Calculated properties

r²SCAN+rVV10 predicts that Hg3Se2S (C2) has a V/N of 25 Å^3/atom. r²SCAN+rVV10 predicts that luzonite-type InGa3As4 has a V/N of 24 Å^3/atom. r²SCAN+U gives Ni2Mn2Cr2O9 (P-3c1) a V/N of 10 Å^3/atom. DFT (r2SCAN) gives BaRu2B2 (I4/mmm) a V/N of 18 Å^3/atom. hybrid DFT (HSE06) gives GdAu3O6 (P-3) a V/N of 14 Å^3/atom. DFT (PBEsol) predicts that CaAg5Cd (I-4m2) has a V/N of 19 Å^3/atom. DFT (r2SCAN) predicts that Li3MgNiO2F3 (P2/m) has a V/N of 9 Å^3/atom. DFT (r2SCAN) gives Sc3O4 (Fd-3m) a V/N of 12 Å^3/atom. DFT (r2SCAN) gives LaSbSiO6 (P21/m) a V/N of 13 Å^3/atom. r²SCAN+D4 gives cinnabar-type HgTe a V/N of 31 Å^3/atom. In experiments on HgTe (F-43m), the volume is 33.50 Å³/atom (diffraction). r²SCAN+U gives Lu9Cr3Sb4O28 (P2) a V/N of 12 Å^3/atom. DFT (r2SCAN) gives Fe2Ir3Sn (P-3m1) a V/N of 15 Å^3/atom. DFT (r2SCAN) gives FeZn3 (R-3m) a V/N of 13 Å^3/atom. DFT (r2SCAN) gives Mo2MnFeB3 (Cmcm) a V/N of 10 Å^3/atom. DFT (r2SCAN) predicts that Mg2RuO4 (Fd-3m) has a V/N of 11 Å^3/atom. hybrid DFT (HSE06) gives Cu2S (Cmcm) a V/N of 17 Å^3/atom. Experiment gives Cu2S (P43212) a volume of 15.02 Å³/atom (diffraction). r²SCAN+rVV10 predicts that GaSb has a V/N of 28 Å^3/atom. DFT (r2SCAN) predicts that Mg3Sc4O8 (R-3m) has a V/N of 11 Å^3/atom. DFT (r2SCAN) predicts that Zr3AlC3 (P6_3/mmc) has a V/N of 14 Å^3/atom. r²SCAN+U predicts that SrCo(SO4)2 (R-3) has a V/N of 12 Å^3/atom. DFT (r2SCAN) predicts that Ta6MnFe17Ga8 (I4mm) has a V/N of 13 Å^3/atom. rev-vdW-DF2 predicts that Tl3BiO3 (R3m) has a V/N of 21 Å^3/atom. DFT (r2SCAN) gives KBa11Ru3OsH24O3F (Pm) a V/N of 15 Å^3/atom. DFT (r2SCAN) gives Zr2B2C (R-3m) a V/N of 11 Å^3/atom. r²SCAN0 predicts that Mg2NbO2F3 (Pmn2_1) has a V/N of 11 Å^3/atom. DFT (r2SCAN) gives Si3Te5Se (P21/c) a V/N of 33 Å^3/atom. hybrid DFT (HSE06) predicts that ZnIn2S4 (I-4) has a V/N of 25 Å^3/atom. Experiment gives ZnIn2S4 (R3m) a volume of 22.90 Å³/atom (diffraction). hybrid DFT (HSE06) predicts that LiTaOsSi (F-43m) has a V/N of 14 Å^3/atom. DFT (r2SCAN) gives CaMgAlCN (P3m1) a V/N of 13 Å^3/atom. r²SCAN+rVV10 gives glaserite-type Cs3NaMo2O8 a V/N of 20 Å^3/atom. r²SCAN+rVV10 gives CdZnInOF5 (P21/c) a V/N of 13 Å^3/atom. r²SCAN+rVV10 gives PbSn2Po3 (I4/mmm) a V/N of 35 Å^3/atom.